- N3 Sc2 Y1 [I4/mmm]: PET-OMAD-S+D3(BJ) (machine-learned potential) formation energy -2.10 eV/atom
- pyrochlore Lu<sub>2</sub>Zr<sub>2</sub>O<sub>7</sub>: r²SCAN+rVV10 formation energy -3.77 eV/atom
- double perovskite Sr<sub>2</sub>ZnWO<sub>6</sub> [P2<sub>1</sub>/c]: vdW-DF-C09 formation energy -2.91 eV/atom
- Ba1 O6 Pb1 Sn2 [I-42m]: SevenNet-0 (machine-learned potential) formation energy -1.83 eV/atom
- Ge2 Ni1 Pd1 [Pmn2<sub>1</sub>]: GGA-PBE formation energy -0.34 eV/atom
- Ga4 In4 S3 Se5 [Pm]: PBE+D3(BJ) formation energy -0.54 eV/atom
- Al1 Ga1 In1 O6 Sc1 [Cm]: GGA-PBE formation energy -2.54 eV/atom
- Ge3 N8 Si3 [Cc]: r²SCAN (remark: doubtful: it includes the strain energy of another functional's geometry) formation energy -0.71 eV/atom
- BiAsF10 [P4/m]: LDA (remark: doubtful: it includes the strain energy of another functional's geometry) formation energy -2.01 eV/atom
- Al3 Ge2 Mo3 Si1 [C2]: PET-OMat-S (machine-learned potential) formation energy -0.31 eV/atom
- α-Pt<sub>2</sub>Si: r²SCAN (remark: doubtful: it includes the strain energy of another functional's geometry) formation energy -0.74 eV/atom; vs experimental value: formation enthalpy = -190 kJ/mol (298.15 K, calorimetry)
- As2 Ga1 In1 [Amm2]: LDA (remark: doubtful: it includes the strain energy of another functional's geometry) formation energy -0.27 eV/atom
- hexagonal LaCl<sub>3</sub> [P6<sub>3</sub>/m]: GGA-PBEsol formation energy -2.51 eV/atom; vs experimental value: formation enthalpy = -255.91 kcal/mol (298 K, solution calorimetry)
- Li1 P1 Se4 Zn1 [I-4]: GGA-PBEsol formation energy -0.48 eV/atom
- Ge1 O4 Si1 [P2/c]: MACE-MPA-0 (machine-learned potential) formation energy -2.24 eV/atom
- Ni4GeSi [Pmn21]: PET-OMat-S (machine-learned potential) formation energy -0.42 eV/atom